| Compound | Space group | System | Theory | Result | experiment |
|---|---|---|---|---|---|
| C4H8CuN2O4 | P21/c, #14 | at 2 GPa | HSE06+D3 | lattice constant a 9.230 Å; lattice constant b 4.978 Å; lattice constant c 13.76 Å; density 2.406 g/cm³; mean distance to the nearest neighbour 1.163 Å; shortest distance from N to its first shell of neighbours 1.017 Å | C4H8CuN2O4 (P21/c): a = 9.427 Å (single crystal, 298 K, single-crystal X-ray diffraction, on the paper's own axes) |
| Co2SbAsO6 | Cmcm, #63 | - | PBE+U | lattice constant a 8.013 Å; lattice constant b 12.55 Å; lattice constant c 5.386 Å | - |
| Sn2Si5C | I-4, #82 | - | r2SCAN | lattice constant a 5.483 Å; lattice constant c 10.56 Å; density 4.077 g/cm³; mean distance to the nearest neighbour 2.159 Å; shortest distance from Si to its first shell of neighbours 1.944 Å; longest distance from Si to its first shell of neighbours 2.355 Å | - |
| YNi2Zn | Pmma, #51 | - | r2SCAN | lattice constant a 4.918 Å; lattice constant b 3.932 Å; lattice constant c 6.579 Å; density 7.092 g/cm³; mean distance to the nearest neighbour 2.509 Å | - |
| PbGeBr4 | C2, #5 | - | r²SCAN+rVV10 | lattice constant a 12.66 Å; lattice constant b 4.351 Å; lattice constant c 7.269 Å; density 5.062 g/cm³; mean distance to the nearest neighbour 2.734 Å; β of the conventional cell 100.8 ° | - |
| Zr6IrSe2 | P-62m, #189 | - | r2SCAN | lattice constant a 7.562 Å; lattice constant c 3.645 Å; density 8.256 g/cm³; mean distance to the nearest neighbour 2.788 Å | - |
| TiPt2S3Se3 | Cm, #8 | - | rev-vdW-DF2 | lattice constant a 12.43 Å; lattice constant b 3.593 Å; lattice constant c 8.649 Å; density 6.940 g/cm³; mean distance to the nearest neighbour 2.431 Å; β of the conventional cell 107.2 ° | - |
| HfZrSeO5 | Pm, #6 | - | HSE06+D3 | lattice constant a 4.043 Å; lattice constant b 3.275 Å; lattice constant c 8.127 Å; density 6.640 g/cm³; mean distance to the nearest neighbour 1.910 Å; β of the conventional cell 94.88 ° | - |